Simulation summary

Pt1 Si8 Zr7 (Cm) by r2SCAN => theoretical density 6.241 g cm⁻³, average nearest-neighbour interatomic distance 2.554 Å, cell parameter a 10.64 Å, b-axis lattice constant 7.505 Å, unit-cell parameter c 7.059 Å, β (conventional cell) 92.00 degrees
cubic Na3SbSe4 (I-43m), at a pressure of 4.5 GPa by LDA => mean atomic volume 21.6 Å³/atom; vs experimental value: Na3SbSe4 (I-43m) at ambient pressure: volume = 26.38 Å³/atom (diffraction)
Bi1 Na1 O6 Ru1 Sb1 (R3) by r2SCAN => cell parameter a 5.430 Å, unit-cell parameter c 15.44 Å, theoretical density 6.959 g cm⁻³, average nearest-neighbour interatomic distance 2.071 Å, shortest Na–neighbor distance in the first coordination shell 2.251 Å, first-shell Na bond distance (max.) 2.251 Å
B5 Ga3 N7 P1 (P3m1) by SevenNet-0 (machine-learned potential) => formation energy per atom -0.47 eV per atom
N2 Zn3 (R-3c) by HSE06 => calculated minimum direct band gap 1.038 eV; vs experimental value: N2 Zn3 (Ia-3): optical gap = 1.25 eV (film, optical transmission)
Fe1 Mn2 Pb1 (P4/mmm) by PBEsol+SOC => total magnetic moment per atom 2.01 μB/atom
La1 Mg2 Nb1 O6 (C2/m) by MACE-MPA-0 (machine-learned potential) => bulk modulus B 119 GPa
Al2 As3 In4 N3 (P3m1) by mBEEF => DOS within ~0.4 eV of E_F 0.104 states/eV per atom
Ga1 In3 P4 (R-3m), at a pressure of 6 GPa by AM05 (remark: doubtful: the k-mesh, or the interpolation on it, may be too coarse) => DOS within ~0.2 eV of E_F 0.457 states/eV per atom
Pd1 Se2 Zr6 (P-62m) by HSE06 => bulk modulus B 131 GPa
Cd5 Mg1 Te6 (P3m1) by PBEsol => mean atomic volume 33.8 Å³/atom
Hf1 S6 Ta1 V1 (R-3), ordering with R-3 symmetry, 100% of pairs unlike by r2SCAN+D3(BJ) => total magnetic moment per atom 0.22 μB/atom